DFT results

Fe3AlInSi3 (P-1), -2% biaxial strain in the (001) plane; PBEsol; volume: 12.4 A^3/atom
hexagonal indium mononitride; r2SCAN; volume: 15.6 A^3/atom; vs experiment: volume 15.39 Å³/atom (diffraction)
SnTe (I4/mmm); PET-MAD-S 1.6 (machine-learned potential); volume: 33.6 A^3/atom; vs experiment: SnTe (Fm-3m): volume 31.11 Å³/atom (diffraction)
ordered Hg₀.₅Zn₀.₅Se₀.₅Te₀.₅ (Cc); Stillinger-Weber (force field); volume: 28.0 A^3/atom
FeCoNi4 (Pmmm); MACE-MPA-0 (machine-learned potential); volume: 11.1 A^3/atom
MgIrSn₂ (Cmcm), -3% uniaxial strain along [001]; r2SCAN; volume: 20.2 A^3/atom
Sn₂TiO₄ (P4₂/mbc); PET-OMat-S (machine-learned potential); volume: 16.0 A^3/atom
Sr₃Ca₃SeTeS₄ (C2); PBEsol; volume: 26.5 A^3/atom
zincblende cadmium(II) telluride (F4̄3m); MACE-MPA-0+D3(BJ) (machine-learned potential); volume: 35.1 A^3/atom; vs experiment: volume 34.01 Å³/atom (diffraction)
Cu4GeSb3 (Pm-3m); r2SCAN; volume: 18.7 A^3/atom
PbTiSe3 (Amm2); PBEsol; volume: 25.6 A^3/atom
Ti6MoWFe4 (I4/mmm); r2SCAN; volume: 13.8 A^3/atom
ScPtCuTl (F4̄3m); LDA; volume: 16.5 A^3/atom
Ru₄RhNi (P3m1), at 7.5 GPa; r2SCAN+rVV10; volume: 12.7 A^3/atom
USbS (I4/mmm); MACE-MPA-0 (machine-learned potential); volume: 23.3 A^3/atom
LiP₃O₈ (C2/m); PBEsol; volume: 11.5 A^3/atom
ordered Si₀.₅Ge₀.₅C (P3m1), at 2 GPa; HSE06; volume: 10.9 A^3/atom
ScTaNb (P3m1); MS1; volume: 19.4 A^3/atom
ScSeF (C2/m); rev-vdW-DF2; volume: 17.9 A^3/atom
TiPt₃Cu₂ (Cmmm); HISS+SOC; volume: 13.8 A^3/atom
La2STeH2 (P-3m1), +2% uniaxial strain along [1-100]; HSE06; volume: 20.4 A^3/atom
Y4Ag2ZnGa (R-3m); HSEsol; volume: 23.0 A^3/atom
Mg₄GaSn₅ (P4/mmm), +2% uniaxial strain along [110]; PBEsol; volume: 23.2 A^3/atom
CoCu₆Al₇ (P2/m); MACE-MPA-0 (machine-learned potential); volume: 12.9 A^3/atom
Ca₃Ag₂Al (P4/mmm); r2SCAN; volume: 25.3 A^3/atom
Ti₄Mn₃Rh (P4/mmm), -1.5% uniaxial strain along [110]; MACE-MPA-0 (machine-learned potential); volume: 13.5 A^3/atom
BiNbO₄ (bismuth orthoniobate) (Cmcm); r2SCAN; volume: 17.5 A^3/atom; vs experiment: BiNbO4 (P-1): volume 13.55 Å³/atom (diffraction)
V₂Cu₅Ni (P4̄m2); PBEsol; volume: 11.6 A^3/atom
Na₂TlInBr₄ (Imma); r2SCAN; volume: 31.4 A^3/atom
quaternary Heusler MnFeCoGa (F4̄3m), -0.75% biaxial strain in the (001) plane; MACE-MPA-0 (machine-learned potential); volume: 11.8 A^3/atom
Co2NiAl (Fm-3m), -1.6% uniaxial strain along [111]; MEAM (force field); volume: 11.1 A^3/atom
CsK₂InBr₄ (I4/mmm), at 2 GPa; r2SCAN-L; volume: 35.6 A^3/atom